DFT results

DFT-r2SCAN predicts that WCu₃ in I4/mmm has an E_f of 0.47 eV/atom.
DFT-HSE06 predicts that HfSn₇B₄N₄ in Cm (remark: doubtful: it includes the strain energy of another functional's geometry) has an E_f of 0.30 eV/atom.
MS2 gives paraelectric barium aluminate (-1.2% [0001] uniaxial strain) a strain energy of 1.382 meV/atom and a uniaxial normal stress (compression negative) of -2.425 GPa.
DFT-HSE06 predicts that BeZn₂Se₂Te in P3m1 has an E_f of -0.73 eV/atom.
DFT-r2SCAN gives Cu7Si2 in P-3m1 (at 12 GPa) a power reflection coefficient at 589 nm of 42.09 %, a refractive index n (λ = 589 nm) of 1.583, an extinction coefficient k at 589 nm of 2.065, a refractive index n (λ = 193 nm) of 1.692 and an extinction coefficient k at 193 nm of 1.905.
GW (G₀W₀@r²SCAN) gives CuAg3Mo2Te8 in F222 (+2% biaxial strain in the (010) plane) a calculated lowest direct band-gap energy E_dir of 1.032 eV.
rVV10 gives C₁₄H₁₀ in P2₁ (at 2 GPa) (remark: doubtful: the cell isn't fully relaxed; without LO-TO splitting) a highest phonon wavenumber at q = 0 (without LO–TO splitting) of 3156 cm^-1. In the lab, C14H10 (P21) at ambient pressure shows a highest zone-centre phonon of 3088 cm⁻¹ (295 K, Raman scattering).
r²SCAN+rVV10 gives ZnInN in P4/nmm an E_f of 0.19 eV/atom.
vdW-DF-C09 gives 1T-HfS2 in P-3m1 (+2% uniaxial strain along [0001]) a V/N of 21.8 Å³ per atom.
DFT-PBEsol predicts that NiCo₂Ge₂ in P4/mbm (at 5 GPa) has a V/N of 11.5 Å³ per atom.
vdW-DF2 predicts that YCu₂AlGa in I4mm has a V/N of 18.6 Å³ per atom.
DFT-PBEsol predicts that Y₂Co₂O₅ in P4₂/m has an E_f of -2.39 eV/atom.
PET-OMat-S (machine-learned potential) predicts that Hf₃Ti₃CoSb₂ in P6̄2m has an E_f of -0.41 eV/atom.
PBEsol+DMFT predicts that FePt3Ni3 in R3m has a largest lasting magnetic moment of any d shell in the paramagnetic regime of 2.566 μ_B and a maximum instantaneous local moment of a d shell of 2.806 μ_B.
DFT-HSE06 predicts that Na₂NiH₄ in I4/mmm has a DOS near E_F (about ±0.2 eV) of 0.112 states/eV per atom, a C13 of 25.31 GPa, a C33 of 41.58 GPa and a C44 of 25.63 GPa.
DFT-r2SCAN predicts that YbNiIn2 in Cmcm (-2% uniaxial strain along [010]) has a DOS near E_F (about ±0.2 eV) of 2.240 states/eV per atom, a strain energy of 1.760 meV/atom and a uniaxial normal stress (compression negative) of -1.557 GPa.
DFT-PBEsol gives Au₈Ba₂Bi₃Sb in Pm a calculated bandgap energy of 0.00 eV.
rVV10+SOC gives CaRuAs in P4/nmm a DOS near E_F (about ±0.2 eV) of 0.797 states/eV per atom.
r²SCAN+rVV10 predicts that PbFe4As10O22 in P-1 (-0.5% biaxial strain in the (001) plane) (remark: not the ground state) has a lattice parameter along the a axis of 9.755 Å, a lattice parameter b of 10.30 Å, a lattice constant c of 11.92 Å, a ρ_calc of 4.715 g/cc, a mean nearest-neighbor separation of 1.818 Å and a minimum first-shell distance around Pb of 2.526 Å. Experimentally, PbFe4As10O22 (P-1) has a = 10.41, b = 11.95, c = 9.86 Å (X-ray diffraction, on the paper's own axes). Experimentally, unstrained PbFe4As10O22 (ludlockite, P-1) has a density of 4.4 g/cm³ (measured specific gravity).
DFT-HSE06 gives Ag3PO4 in P-43n (+0.75% biaxial strain in the (001) plane) a ρ_calc of 6.213 g/cc, a mean nearest-neighbor separation of 1.863 Å, a minimum first-shell distance around O of 1.546 Å, a longest O bond length in the first coordination shell of 1.546 Å and an ε_⊥ (normal to the (001) plane) of -0.900 %. When unstrained Ag3PO4 (cubic, P-43n) is measured, the density is 6.37 g/cm³ (298 K).
rVV10 gives LiHfRhPb in F-43m a bulk modulus B_0 of 113 GPa.
DFT-r2SCAN gives BaSbAs₂ in C2/m (at 1 GPa) a V/N of 29.5 Å³ per atom.
DFT-HSE06 gives Li₂InNiF₈ in Cmmm (at 6 GPa) a maximum site-projected spin moment of 0.890 μ_B.
DFT-r2SCAN gives MnNi₅P in P4/mmm a DOS near E_F (about ±0.2 eV) of 0.508 states/eV per atom, a spin polarisation in the vicinity of the Fermi level of 12.57 % and a maximum site-projected spin moment of 3.711 μ_B.
DFT-PBEsol predicts that MnNi2Al in P4/mmm has a ν_VRH of 0.303, a longitudinal sound velocity v_l (polycrystalline) of 6.323 km s⁻¹, a transverse acoustic velocity v_T in polycrystalline form of 3.362 km s⁻¹ and a θ_D^el of 492.9 K.
r²SCAN+rVV10 predicts that PtTi₂Se₂Te₄ in P6̄m2 (fixed PtMo₂Se₂Te₄ cell) has a calculated bandgap energy of 0.00 eV.
AM05 gives Sr3Ru2O7 in I4/mmm a DOS near E_F (about ±0.4 eV) of 0.559 states/eV per atom, a spin polarisation in the vicinity of the Fermi level of -9.83 % and a maximum site-projected spin moment of 0.951 μ_B.
DFT-PBEsol gives Ba₄AsTe₃ in Pm3̄m a bulk modulus B_0 of 33 GPa.
HSE03 gives YTiZrIr₂ in I4̄m2 a V/N of 20.6 Å³ per atom.
RPA@r²SCAN predicts that Ca2ScBiO6 in Fm-3m has an E_f of -2.50 eV/atom.
HSE06+D3 gives WMoS₄ in P6̄m2 (P6̄m2 ordered phase, 0% dissimilar pairs) a calculated bandgap energy of 1.50 eV. Experimentally, WMoS4 (alloy, P63/mmc) has a band gap of 1.4 eV (photoluminescence at ambient conditions).
PET-OMAD-S (machine-learned potential) gives Ag₃Ru₄ in R3̄m an arithmetic mean of the Voigt and Reuss shear moduli of 72.76 GPa, a Young's modulus E in the Hill approximation of 193.0 GPa, a C11 of 361.1 GPa, a C12 of 152.1 GPa, a C13 of 98.90 GPa and a C33 of 275.4 GPa.